Computed values

formula & symmetry & system & functional & remark & result & measured \\
\hline
C54 titanium disilicide & Fddd & - & DFT (r2SCAN) & - & longest Ti–neighbour distance in the first coordination sphere 2.778 Å & - \\
ordered In₀.₅Ga₀.₅Sb & R3m & - & hybrid DFT (HSE06) & - & volume 32 A^3/atom & - \\
V₅Ta₂ & I4/mmm & with the lattice vectors of Ta₂Nb₅ & hybrid DFT (HSE06) & without LO-TO splitting & ω_max(Γ) 186 cm^-1 & - \\
CoTa & Cmcm & - & DFT (PBEsol) & - & near-Fermi-level density of states (DOS, window half-width ≈ 0.2 eV) 0.536 states/eV per atom; Fermi-surface average of v_F 2.782 10⁵ m/s; direction-averaged ω_p 3.390 eV; ρ_0λ averaged over transport directions 17.49 10⁻¹⁶ Ω m² & - \\
RhKS₂ & P-3m1 & - & DFT (PBEsol) & doubtful & average ε_∞ 9.897; polarization-averaged long-wavelength refractive index 3.146 & - \\
ZrYBa₂O₆ & C2/m & (001) plane strained biaxially by +2.4% & hybrid DFT (HSE06) & - & volume 16 A^3/atom & - \\
PdKRbBr₄ & Pmmm & - & PBEsol+DMFT & - & calculated electronic band gap 1.3 eV & - \\
barium zirconate & I4/mcm & - & DFT (PBEsol) & - & static dielectric constant ε_0 56 & BaZrO3 (cubic perovskite, Pm-3m): static permittivity = 36 (ceramic, 300 K, dielectric spectroscopy) \\
ZnPb₄S₃Se₂ & I4mm & - & DFT (PBEsol) & - & formation energy per atom -0.5 eV per atom & - \\
ordered TiS₁.₅Se₀.₅ & C2/m & - & r²SCAN+D3(BJ) & - & calculated density 3.783 g/cm³; mean nearest-neighbour (NN) spacing 2.422 Å; unit-cell parameter a 13.06 Å; unit-cell parameter b 3.435 Å; c-axis lattice parameter 11.90 Å; angle between the a and c axes of the conventional cell 117.0 ° & - \\
beta-arsenic telluride & - & -4.5% [0001] uniaxial strain, lateral dimensions fixed & HISS & - & calculated direct gap E_g,dir 0.372 eV & unstrained As2Te3 (alpha, monoclinic, C2/m): band gap = 0.46 eV \\
NiRu₂Mo₃ & P-6m2 & - & hybrid DFT (HSE06) & - & lowest zone-center optical phonon frequency (negative if imaginary) 64.90 cm^-1 & - \\
BaMgAu2In2 & P-3m1 & - & AM05 & doubtful: it includes the strain energy of another functional's geometry & formation energy per atom -0.5 eV per atom & - \\
CuAu-ordered copper aluminum diselenide & - & +1.6% [110] uniaxial strain, lateral dimensions fixed & r²SCAN+D3(BJ) & without LO-TO splitting & ω_max(Γ) 375 cm^-1 & - \\
ordered Mg₀.₂₅Hg₀.₁₂₅Zn₀.₆₂₅Se & P3m1 & uniaxially strained by +3% along [11-20] & SevenNet-0 (machine-learned potential) & without LO-TO splitting & ω_max(Γ) 276 cm^-1 & - \\
ordered Zn₂Al₀.₅Ga₁.₅O₅ & Fmm2 & - & DFT (PBEsol) & - & electron band mass 0.21 m₀ & - \\